First-principles data

Task: estimate the GGA-PBE result for CsSbF6 (space group Cmcm).
Answer: volume 34.8 Å³ per atom
In experiments on CsSbF6 (R-3), the volume is 18.62 Å³/atom (diffraction).

Task: estimate the r2SCAN+rVV10 result for monoclinic NaCrBr3 (space group P21/c, monoclinic).
Answer: largest atomic moment 3.61 μB, magnetisation 0.37 T and lead of parallel spins over the best other order 6.4 meV per magnetic atom

Q: What does GGA-PBE give for Hf2SnS6 (space group P-31m)?
A: The net magnetic moment is 0.00 μB per atom.

Q: What does r2SCAN meta-GGA give for Ce2Rh6B (space group Fm-3m) (no spin)?
A: The calculated band gap is 0.00 eV.

Task: estimate the r2SCAN meta-GGA result for Cu3W2Re2O12 (space group C2/m).
Answer: density 9.03 g/cm³, energy above competing phases 143 meV/atom, cohesive energy 5.62 eV/atom and states at Fermi level 0.34 per eV per atom

Task: estimate the HSE06 hybrid DFT result for cubic NaIn2AlF6 (space group Fm-3m, cubic).
Answer: calculated band gap 4.13 eV

Task: estimate the r2SCAN meta-GGA result for rhombohedral Co2Ni2Be3Si (space group R-3m, rhombohedral).
Answer: density 6.67 g/cm³, energy above competing phases 17 meV/atom, cohesive energy 4.81 eV/atom and states at Fermi level 0.38 per eV per atom

Task: estimate the r2SCAN+rVV10 result for rhombohedral La2CuCoO6 (space group R-3, rhombohedral).
Answer: formation energy -2.49 eV per atom

Q: What does r2SCANh give for LiAs5O12 (space group Cm)?
A: The density is 4.87 g/cm³.

Q: What does r2SCAN meta-GGA give for rhombohedral CaNi4Mn3O8 (space group R-3m, rhombohedral)?
A: The volume is 10.1 Å³ per atom.

Task: estimate the r2SCAN meta-GGA result for tetragonal SrRh2P2 (space group I4/mmm, tetragonal).
Answer: shear modulus 40 GPa and Young's modulus 106 GPa

Q: What does r2SCAN meta-GGA give for rhombohedral Zn2Sn2SbP3 (space group R3m, rhombohedral)?
A: The density is 4.90 g/cm³, the energy above competing phases is 79 meV/atom, the cohesive energy is 2.93 eV/atom and the states at Fermi level is 0.03 per eV per atom.